When GeSSe in P3m1, no. 156 (-1% uniaxial strain along [11-20]) is calculated with LDA, the mean atomic volume is 19.9 Å³/atom.
We ran GW (G0W0 from PBE) on hafnium germanate in P-4m2, no. 115 and found that its calculated minimum direct band gap is 2.375 eV.
When GaAlO3 (alloy, R-3c) is measured, the band gap is 6.45 eV (film, XPS energy-loss onset). When GaAlO<sub>3</sub> in R3c, no. 161 (+2.4% biaxial strain in the (0001) plane) is calculated with GW (G0W0 from PBE), the calculated minimum direct band gap is 5.569 eV.
When unstrained TiH2 (I4/mmm) is measured, the volume is 7.25 Å³/atom (diffraction). When epsilon-TiH2 in I4/mmm (-1% biaxial strain in the (110) plane) is calculated with PET-OMat-S (machine-learned potential), the mean atomic volume is 7.2 Å³/atom.
We ran MACE-MPA-0 (machine-learned potential) on TaW4C5 in P-6m2 and found that its B<sub>0</sub> is 456 GPa.
When LiCu<sub>6</sub>Cd in P4/mmm, no. 123 is calculated with PET-OMat-S (machine-learned potential), the lowest optical phonon frequency at Γ (imaginary shown as negative) is 89.49 cm⁻¹.
When yttrium lutetium aluminum oxide (YLuAl2O6) in P-3m1, No. 164 is calculated with AM05, the hole effective mass m<sub>h</sub>* harmonically averaged over directions is 1.229 m₀.
As measured, unstrained SiC (24R, R3m) has a band gap of 2.73 eV (indirect, exciton energy gap (exciton binding energy not added), low temperature, optical absorption and luminescence). We ran GGA-PBE on 24R-silicon carbide (+2.4% biaxial strain in the (10-10) plane, other dimensions held) and found that its calculated electronic band gap is 1.52 eV.